First-principles data

With OFR2, we obtain for Ba2PtCuSb2 in P-6m2 a density of states within about 0.2 eV of the Fermi energy of 0.445 states/eV per atom.
With PBEsol, we obtain for KPdF₃ in #221 a density of states within about 0.2 eV of the Fermi energy of 0.259 states/eV per atom.
With r2SCAN-L, we obtain for SbGaN₂ in #166 a density of states within about 0.2 eV of the Fermi energy of 0.133 states/eV per atom.
Calculations on Sr₂RuAlO₆ in #225 (+2% (001) biaxial strain) with LDA (remark: not the ground state) yield a density of states within about 0.2 eV of the Fermi energy of 0.521 states/eV per atom, a near-EF spin polarization of -3.20 % and a largest atomic spin magnetic moment of 0.989 μB.
Calculations on SrPd₂AsP₃ in #44 (-0.8% (010) biaxial strain) with HSE12s yield a ΔE vs. the undeformed cell of 1.697 meV/atom and a ⟨σ∥⟩ (tension positive) of -1.709 GPa.
Calculations on Co₇NiGe₄ in #12 with HSE03 yield a net magnetic moment μ of 0.87 μB per atom.
Calculations on Hf₃NbO₈ in #65 with PBEsol+DMFT yield a theoretical bandgap of 0.42 eV.
With HSE06, we obtain for D03 Fe₃Si (uniaxial strain ∥ [001]: -1.2%) a net magnetic moment μ of 2.05 μB per atom. Experimentally, unstrained Fe3Si (Fm-3m) has a net moment of 1.2 μB/atom (roughly).
Calculations on CrB-type NbB ((001)-plane biaxial strain: +2.25%, cell clamped out of plane) with rSCAN yield a density of states within about 0.2 eV of the Fermi energy of 0.251 states/eV per atom, a mean Fermi speed of 5.753 10⁵ m/s, a ΔE vs. the undeformed cell of 21.94 meV/atom and a ⟨σ∥⟩ (tension positive) of 13.15 GPa.
Calculations on NbFeIr2 in P4/mmm with mTASK yield a density of states within about 0.2 eV of the Fermi energy of 0.556 states/eV per atom, a mean Fermi speed of 4.794 10⁵ m/s, a near-EF spin polarization of -40.59 % and a largest atomic spin magnetic moment of 2.920 μB.
With v2-sregTM, we obtain for TiMnCo6 in P4/mmm (+0.5% biaxial strain in the (001) plane) a density of states within about 0.2 eV of the Fermi energy of 1.149 states/eV per atom, a near-EF spin polarization of -22.44 % and a largest atomic spin magnetic moment of 1.105 μB.
Calculations on Pb₂HfNbSe₆ in #123 with MACE-MPA-0 (machine-learned potential) (remark: without LO-TO splitting) yield a highest optical phonon frequency at Γ of 245 cm-1.